Calculated properties

formula & space group & system & functional & remark & result & measured \\
\hline
Sc₂Ge₂Se₅ & P3̄m1, No. 164 & - & PBE & doubtful: it includes the strain energy of another functional's geometry & energy of formation -1.03 eV per atom & - \\
ordered In₀.₅Ga₀.₅Se & P6̄m2, No. 187 & biaxially strained by -1.6% in the (0001) plane & GLLB-SC & - & calculated band gap 1.66 eV & - \\
Y₂F₃Cl₃ & P6̄m2, No. 187 & - & PBEsol & doubtful & hole mass (harmonic mean over directions) 1.047 m_e & - \\
InGa₂As₃ & Imm2, No. 44 & constrained to the InGa₂P₃ lattice & PBEsol & - & calculated smallest direct gap 0.506 eV & - \\
Fe₃Cu₇Sn₃ & P6₃, No. 173 & - & PBE & - & energy of formation 0.13 eV per atom & - \\
Li₃VTe₃S & R3m, No. 160 & - & PBEsol & - & elastic constant C13 9.37 GPa; elastic constant C33 18.17 GPa; elastic constant C44 7.64 GPa & - \\
Al₅InTe₃Se₃ & - & 2D sheet, biaxial strain ε_∥ = +2% & PBEsol & - & calculated smallest direct gap 1.665 eV & - \\
delta2-MoN & - & - & r2SCAN & - & volume 10.0 Å³ per atom & MoN (P63mc): volume = 10.01 Å³/atom (diffraction) \\
m-ZrO₂ & - & biaxially strained by -3% in the (001) plane & PBEsol & - & lattice constant a 4.974 Å; lattice constant b 5.056 Å; lattice constant c 5.451 Å; density 6.039 g/cm³; mean distance to the nearest neighbour 2.039 Å; shortest distance from Zr to its first shell of neighbours 2.000 Å & ZrO2 (P21/c): a = 5.147, b = 5.205, c = 5.319 Å (powder XRD, on the paper's own axes); unstrained ZrO2 (monoclinic, P21/c): density = 5.7 g/cm³ \\
tetragonal perovskite PbTiO₃ & - & - & AM05 & doubtful: it relaxed to a cell whose proportions differ from the given one's by over 8% & volume 13.3 Å³ per atom & volume = 12.68 Å³/atom (298 K, diffraction) \\
HgCdSTe & R3m, No. 160 & P = 0.5 GPa & RPBE & - & volume 32.2 Å³ per atom & - \\
InGaScAlSe6 & R3 & - & WC & - & volume 23.0 Å³ per atom & - \\
CoPbGe₂O₇ & Cmcm, No. 63 & - & PBE+U & - & net moment 0.00 μB per atom & - \\
Nb2Zr2TiN5 & R-3m & - & MACE-MPA-0 (machine-learned potential) & - & bulk modulus 284 GPa & - \\
O1-NiO₂ & - & - & r²SCAN+rVV10 & without LO-TO splitting & top optical phonon 682 cm⁻¹ & - \\
MgSnZn₂O₄ & P4̄2m, No. 111 & uniaxially strained by +0.8% along [001] & PBE+D3 & doubtful & hole mass (harmonic mean over directions) 1.700 m_e & - \\
Cd₃MnTe₄ & Pmm2, No. 25 & - & HSE06 & - & calculated band gap 1.88 eV & - \\
ordered Sn₀.₅Ge₀.₂₅Si₀.₂₅ & P3m1, No. 156 & uniaxial strain ∥ [0001]: +3%, transverse dimensions constant & PBE & - & density of states within about 0.2 eV of the Fermi level 0.270 states/eV per atom; uniaxial stress, positive in tension 2.754 GPa & - \\
InLiS & C2/m, No. 12 & P = 4 GPa & r2SCAN & - & lattice constant a 6.384 Å; lattice constant b 8.188 Å; lattice constant c 10.21 Å; density 3.833 g/cm³; mean distance to the nearest neighbour 2.346 Å; mean distance from the S site to its first shell of neighbours 2.294 Å & - \\
IrNi3Si4 & Pm & - & TPSS & - & density of states within about 0.2 eV of the Fermi level 0.272 states/eV per atom & - \\
InGa3AlAs5 & R3m & - & r²SCAN+rVV10 & - & hole mass (harmonic mean over directions) 0.111 m_e & - \\
MnPdNi₂ & Pmmm, No. 47 & - & PBE & - & net moment 0.00 μB per atom & - \\
InGaO3 & R32 & - & LDA & - & energy of formation -2.05 eV per atom & - \\
Ga₅P₂Bi₃ & Imm2, No. 44 & biaxially strained by -1.5% in the (100) plane & WC & doubtful: the k-mesh, or the interpolation on it, may be too coarse & density of states within about 0.2 eV of the Fermi level 0.068 states/eV per atom & - \\